According to PET-OMAD-S (machine-learned potential), CaZn2GaAl [I-4m2] has a cell volume per atom of 18.4 Å³/atom.
According to SevenNet-0 (machine-learned potential), MgZn$_3$STe$_3$ [Pmm2] has a cell volume per atom of 27.9 Å³/atom.
At the PBEsol level, K$_2$BaMgP$_2$ [P$\bar{4}$m2] (remark: doubtful) shows an average ε$_∞$ of 6.891 and a long-wavelength index of refraction (isotropic average) of 2.625.
According to r2SCAN0, SrMg$_2$N$_2$ [P$\bar{3}$m1] (+1% biaxial strain in the (0001) plane) has a computed minimum direct band gap of 3.994 eV, a strain energy of 1.958 meV/atom and a mean biaxial stress (tension positive) of 2.317 GPa.
At the PBEsol level, ordered In$_{0.25}$Al$_{0.75}$N [P3m1] (at 16 GPa) shows a cell volume per atom of 10.8 Å³/atom.
According to HSE06, NbRu$_3$Si$_4$ [R3] has a lowest Γ-point phonon frequency excluding acoustic modes (imaginary reported as negative) of 149.6 cm^-1.
At the PBEsol level, Si3Ge5 [Pmm2] shows a lowest Γ-point phonon frequency excluding acoustic modes (imaginary reported as negative) of 75.23 cm^-1.
According to r2SCAN-L, half-Heusler ZrCoAs (+1.2% biaxial strain in the (001) plane) has a strain energy of 4.062 meV/atom and a mean biaxial stress (tension positive) of 3.496 GPa.
According to MACE-MPA-0+D3(BJ) (machine-learned potential), Hf$_2$SnS$_4$Se$_2$ [P$\bar{3}$m1] (+5.4% shear strain between [0001] and [1-100]) (remark: without LO-TO splitting) has a highest Γ-point phonon frequency of 322 cm^-1.
At the r2SCAN level, HfV$_2$B$_6$ [P6/mmm] shows a density of states within about 0.2 eV of the Fermi energy of 0.362 states/eV per atom.
According to PBEsol, Au$_2$AlGaSSe$_3$ [P1] has a conduction-band effective mass of 0.27 m_e.
According to r2SCAN, NaAlSe$_2$ [I4/mcm] has a unit-cell parameter a of 7.638 Å, a c lattice constant of 6.338 Å, a volumetric mass density of 3.735 g/cm³, an average nearest-neighbour interatomic distance of 2.600 Å and an avg. distance from Al to its 4 NNs of 2.410 Å. In the lab, NaAlSe2 (I4/mcm) shows a = 7.76, c = 6.16 Å (diffraction cell quoted from ICSD 44704).
At the HSE06 level, CaGa$_3$Al [I4mm] (remark: doubtful: it includes the strain energy of another functional's geometry) shows a heat of formation of -0.34 eV per atom.
At the HSE06 level, Cs$_2$RbAgF$_4$ [Immm] shows a computed band gap of 4.05 eV.
At the SOGGA level, Ti$_2$NbN$_3$ [I4/mmm] shows a heat of formation of -1.71 eV per atom.
At the DD-r2SCANH level, cubic calcium difluoride (+1.12% shear strain between [110] and [001]) shows a computed minimum direct band gap of 13.03 eV. Experiment gives unstrained CaF2 (Fm-3m) a smallest direct gap of 12.1 eV (far-UV reflectance).
According to PET-OMat-S (machine-learned potential), TiNb$_2$TaC$_4$ [Pmm2] has a bulk modulus K of 288 GPa.
According to MACE-MPA-0 (machine-learned potential), LaIr2Al3 [P6/mmm] (remark: without LO-TO splitting) has a highest Γ-point phonon frequency of 294 cm^-1.
According to rVV10, Zr$_3$Cu$_2$ [I4/mmm] has a density of states within about 0.2 eV of the Fermi energy of 0.822 states/eV per atom.
At the HISS level, LaNiMnGe$_2$ [F222] shows a density of states within about 0.4 eV of the Fermi energy of 0.248 states/eV per atom, a DOS spin polarization near E$_F$ of 7.73 % and a largest on-site spin moment of 4.284 μB.
According to HSE06, YTiGe [P4/nmm] (on the lattice of YZrGe) (remark: without LO-TO splitting) has a highest Γ-point phonon frequency of 240 cm^-1.
According to r2SCAN, Mg2Zn3Se4Te [Imm2] (at 4 GPa) (remark: without LO-TO splitting) has a highest Γ-point phonon frequency of 357 cm^-1.
According to PBEsol, Tl$_2$GeSeTe [P2$_1$/m] has a hole effective mass m$_h$* harmonically averaged over directions of 0.298 m_e, a shear modulus (VRH average) of 10.41 GPa, an E$_{VRH}$ of 26.61 GPa, a ν$_H$ of 0.278 and an aggregate compressional wave velocity V$_P$ of 2.074 km/s.
According to LC-ωPBE, Li$_3$YAs$_2$ [P$\bar{3}$m1] has a computed band gap of 4.67 eV.
At the HSE06 level, B$_2$NP [Pmc2$_1$] (+3.6% biaxial strain in the (001) plane) shows a computed minimum direct band gap of 1.819 eV.
According to PBEsol, Au$_4$In$_3$GaO$_8$ [P$\bar{3}$m1] has a heat of formation of -1.02 eV per atom.
At the r2SCAN level, YPd [Cmcm] (+1.2% uniaxial strain along [010]) (remark: without LO-TO splitting) shows a highest Γ-point phonon frequency of 164 cm^-1.
At the HSE06 level, CuTl$_3$Sb$_2$Te$_2$ [P$\bar{4}$m2] (on the lattice of CuIn3Sb2Te2) shows a computed band gap of 0.00 eV.
At the TASK level, Ga$_3$Al$_2$N$_3$P$_2$ [R3m] (on the lattice of Ga3Al2N3As2) shows a density of states within about 0.2 eV of the Fermi energy of 0.045 states/eV per atom.
At the HSE06 level, Rb$_2$Sn$_2$SbBi [Cm] shows a cell volume per atom of 40.1 Å³/atom.
At the PET-MAD-S 1.6 (machine-learned potential) level, KLaTe$_2$ [R$\bar{3}$m] shows a shear modulus (VRH average) of 15.77 GPa, an E$_{VRH}$ of 39.01 GPa, an elastic tensor component C$_{11}$ of 49.80 GPa, an elastic tensor component C$_{12}$ of 13.39 GPa, an elastic tensor component C$_{13}$ of 15.43 GPa and an elastic tensor component C$_{33}$ of 36.16 GPa.
At the HSE06 level, Ta$_4$GaInC$_2$ [P$\bar{6}$m2] shows a computed band gap of 0.00 eV.